Within PBEsol, neutral La_{i} in CaLa2Te3 (P-3m1) (24-atom supercell, elemental reference states) is found to have an E_form of 2.94 eV. Within PBEsol, Ni3Sn (I4/mmm) is found to have a mean atomic volume of 12.4 Å^3/atom. Experiment gives Ni3Sn (Fm-3m) a volume of 13.37 Å³/atom (diffraction). Within DD-r2SCANH, neutral V_{O} (site 2 of 4) in Cs2Li2TiO4 (P-1) (simulation box of 36 atoms) is found to have a calculated max. energy gap near E_F of 3.975 eV and a calculated HOMO-LUMO gap of 3.183 eV. Within r2SCAN+SOC, the (001) face of KAgF3 (Pnma) (12.0 Å thick film) (remark: doubtful: the cells may differ in a second way, such as a distortion that only some of them made, so their differences needn't come from the stated change) is found to have an E_vac − E_F of 6.25 eV. The (100) surface of TlHfSe2Cl (P21/m) (8.2 Å film) was studied in r2SCAN+rVV10, where its surface energy σ equals 0.25 J m-2. Within TM, Hf3ZrTa2W2Si4 (Pm) is found to have an average DOS within approximately ±0.4 eV of the Fermi level of 0.274 states/eV per atom. Within r²SCAN, the (11-20) face of Y3ScC2Se2 (P3m1) (3.7 Å thick film) is found to have an ionization potential (IP) of 3.70 eV. PtPdSi (Pm) was studied in HSE06, where its average DOS within approximately ±0.4 eV of the Fermi level equals 0.162 states/eV per atom.